TiPtSTe3 [Pm, #6] by rVV10 → density of states within about 0.2 eV of the Fermi level 0.221 states/eV per atom, shear modulus (Hill average) 17.23 GPa, Young's modulus (Hill average) 44.59 GPa, Poisson's ratio (Hill average) 0.294
TiSiC2 [P-4m2, #115] by DFT-PBEsol → volume 11.6 Å³/atom
Cr4Zn intermetallic [I4/m, #87] by DFT (LDA) → density of states within about 0.2 eV of the Fermi level 0.882 states/eV per atom
K2SnSTe2 [P3m1] by DFT (r2SCAN) → density of states within about 0.2 eV of the Fermi level 0.703 states/eV per atom, elastic constant C11 28.09 GPa, elastic constant C12 31.23 GPa, elastic constant C13 17.41 GPa, elastic constant C33 53.80 GPa, elastic constant C44 16.99 GPa
Ga3AlPSb3 [Pmm2] by DFT-PBEsol (remark: without LO-TO splitting) → highest zone-center phonon frequency 369 cm-1
MgTi2Cr [P4/mmm] by SevenNet-0 (machine-learned potential) → lowest optical phonon at the zone centre (negative if imaginary) 147.3 cm⁻¹
CaCuAl intermetallic [P-62m, #189] by mBEEF → volume 20.2 Å³/atom
Cd2Al2Se5 (cadmium aluminum selenide) [P-3m1, #164] by PBEsol+D3(BJ) → hole mass (harmonic mean over directions) 0.625 m_e, shear modulus (Hill average) 19.70 GPa, Young's modulus (Hill average) 52.22 GPa, elastic constant C11 88.73 GPa, elastic constant C12 44.49 GPa
VCuAl intermetallic [I4mm, #107], on the lattice of TaCuAl by r2SCAN+SOC → density of states within about 0.2 eV of the Fermi level 0.616 states/eV per atom, mean Fermi velocity 3.108 10⁵ m/s
Pd3Pt5In4 intermetallic [P-1, #2] by DFT-PBEsol → volume 16.3 Å³/atom
K4AuICl2 [P2/m, #10] by DFT (r2SCAN) → mean electron effective mass 0.58 m_e
TiAg5 intermetallic [P4/mmm, #123] by EAM (force field) (remark: without LO-TO splitting) → highest zone-center phonon frequency 223 cm-1
MgCdTe2 [P-4m2], -1.2% biaxial strain in the (001) plane by PBEsol+D3 → volume 33.0 Å³/atom
Au3TaSe4 (gold tantalum selenide) [P-43m, #215] by DFT-PBEsol → bulk modulus 35 GPa
Ti2CoAl3 intermetallic [R-3m, #166], at 8 GPa by EAM (force field) (remark: doubtful: it relaxed to a cell whose proportions differ from the given one's by over 8%; without LO-TO splitting) → highest zone-center phonon frequency 482 cm-1
tetragonal platinum(II) sulfide by DFT (r2SCAN) → lattice constant a 3.495 Å, lattice constant c 6.111 Å, density 10.10 g/cm³, mean distance to the nearest neighbour 2.321 Å, mean distance from S to its 4 nearest neighbours 2.321 Å; vs lab value: a = 3.47, c = 6.109 Å (tetragonal), density 10.1 g/cm³
CsLiS [P-6m2] by PBEsol+D3(BJ) → volume 25.2 Å³/atom
GeSiC [Imm2, #44], -3% uniaxial strain along [100] by DFT (r2SCAN) → density of states within about 0.2 eV of the Fermi level 0.141 states/eV per atom, energy relative to the unstrained cell 9.682 meV/atom, uniaxial stress, positive in tension -5.546 GPa
Ti2Ni3 intermetallic [C2/m, #12], on the lattice of Ti2Au3 by EAM (force field) (remark: without LO-TO splitting) → highest zone-center phonon frequency 174 cm-1
Cd5Se2Te3 [I-4m2] by DFT (r2SCAN) → calculated band gap 0.96 eV; vs lab value: CdSe0.4Te0.6 (alloy): band gap 1.32 eV (minimum of gap versus composition)
TaRhRu2 intermetallic [I-4m2, #119], on the lattice of TaRhCu2 by DFT-PBEsol (remark: doubtful) → electron-phonon coupling constant λ 0.476
MnGa intermetallic [P213, #198], at 10 GPa by DFT (r2SCAN) → volume 13.3 Å³/atom
ordered Zr0.5Ti0.5Si [P21/m, #11] by r2SCAN+SOC → formation energy -0.86 eV/atom
TlPN2 [Fd-3m, #227] by GAM (remark: doubtful) → hole mass (harmonic mean over directions) 0.764 m_e
TiZr2N (titanium zirconium nitride) [Immm, #71] by r2SCAN+D3(BJ)-ATM → volume 16.8 Å³/atom
PtTe [R-3m], -1.2% uniaxial strain along [1-100] by LDA (VWN) → calculated band gap 0.00 eV; vs lab value: unstrained PtTe (R-3m): band gap 0 eV (a metal, no gap)
AgIr7 intermetallic [P4/mmm, #123], -1.5% biaxial strain in the (110) plane by GFN1-xTB (tight binding) (remark: without LO-TO splitting) → highest zone-center phonon frequency 176 cm-1
Mn5Os intermetallic [Cmmm, #65] by DFT (r2SCAN) (remark: doubtful: it relaxed to a cell whose proportions differ from the given one's by over 8%) → calculated band gap 0.00 eV
Ba2Sb2O5 [P21/c] by hybrid DFT (HSE06) → calculated smallest direct gap 2.743 eV
Sr4Po3S [Pm-3m, #221] by PET-MAD-S 1.6 (machine-learned potential) → shear modulus (Hill average) 22.94 GPa, Young's modulus (Hill average) 56.24 GPa, highest zone-centre vibration of the computed cell 137.6 cm⁻¹, Poisson's ratio (Hill average) 0.226, longitudinal speed of sound in a polycrystal 3.372 km/s, transverse speed of sound in a polycrystal 2.007 km/s
MgPbSnS3 (magnesium lead tin sulfide) [P3m1, #156] by hybrid DFT (HSE06) → calculated smallest direct gap 0.974 eV
ZrAuAl intermetallic [P63/mmc, #194] by DFT (r2SCAN) → lattice constant a 4.429 Å, lattice constant c 6.502 Å, density 9.476 g/cm³, mean distance to the nearest neighbour 2.715 Å, shortest distance from Au to its first shell of neighbours 2.557 Å, longest distance from Au to its first shell of neighbours 2.557 Å